In experiments on unstrained SiO2 (amorphous), the band gap is 8.9 eV (approximate). With DD-RSH-CAM, we obtain for silica (SiO$_2$) [I4$_1$/amd] (under uniaxial strain of +0.5% in the [100] direction) a computed energy band gap of 11.8 eV.

Calculations on SnZnRb$_2$Te$_4$ [I$\bar{4}$2m] (uniaxial strain ∥ [001]: -1.5%, transverse dimensions constant) with r²SCAN yield a directionally averaged hole effective mass (harmonic mean) of 0.699 m_e, an energy difference ΔE with respect to the unstrained lattice of 1.416 meV/atom and a stress along the uniaxial loading direction (positive for tension) of -0.812 GPa.

Calculations on CoNiAs [F-43m] with PET-OMat-S (machine-learned potential) yield a v$_L$ (polycrystal) of 5.406 km s⁻¹, a speed of sound (shear waves, polycrystal) of 2.599 km s⁻¹ and an elastic Debye temperature θ$_D$ of 367.7 K.

With MACE-MPA-0 (machine-learned potential), we obtain for VFePd4 [Cmmm] an elastic Debye temperature θ$_D$ of 366.3 K.

Experiment gives Co2Zr (Fd-3m) a volume of 13.89 Å³/atom (diffraction). With DFT-LDA, we obtain for C15 Co$_2$Zr a volume of 13 Å³/atom.

With HSE12s, we obtain for Pt$_2$Zr$_3$Mg [P4/mmm] a density of states within about 0.2 eV of the Fermi energy of 0.665 states/eV per atom.

With HSE06+D3, we obtain for tetracyanoethylene (C$_6$N$_4$) [P2$_1$/c] a shortest N–X distance (X in the first shell) of 1.152 Å and a longest N–neighbour distance in the first coordination sphere of 1.153 Å.

With HSE06+D3, we obtain for sulfur (S) [C2/c] a computed lowest direct band-gap energy E$_{dir}$ of 3.151 eV and a directionally averaged hole effective mass (harmonic mean) of 0.632 m_e.

Calculations on Mo2AuSe4 [Fd-3m] (on the lattice of Cr2AuSe4) with N12 yield a net spin moment of 0.2 μB per atom.

Calculations on Ni$_4$La$_2$Mg$_3$Ca [C222] (using the CaMg$_3$La$_2$Pt$_4$ cell parameters) with HSE yield a computed energy band gap of 0.0 eV.

Calculations on V6AlSn [P3] with HSE (remark: doubtful: it includes the strain energy of another functional's geometry) yield a heat of formation of -0.2 eV atom⁻¹.

Calculations on Au$_7$Co$_3$ [C2/m] with MACE-MPA-0 (machine-learned potential) yield a volume of 16 Å³/atom.

With AM05, we obtain for B$_4$P$_3$As [I$\bar{4}$2m] (under uniaxial strain of -1% in the [001] direction) a computed energy band gap of 0.9 eV.

With MACE-MPA-0 (machine-learned potential), we obtain for SrAgO2 [Cmmm] a heat of formation of -1.6 eV atom⁻¹.

With OFR2, we obtain for Co$_3$Mo [P$\bar{6}$m2] a density of states within about 0.2 eV of the Fermi energy of 1.010 states/eV per atom, a mean magnitude of the group velocity on the Fermi surface of 3.181 10⁵ m/s, a spin polarization P close to the Fermi level of -38.82 % and a maximum local spin moment of 1.684 μB.

With PET-OMat-S+D3(BJ) (machine-learned potential), we obtain for C$_{22}$H$_{12}$Te$_4$ [P$\bar{1}$] a volume of 12 Å³/atom.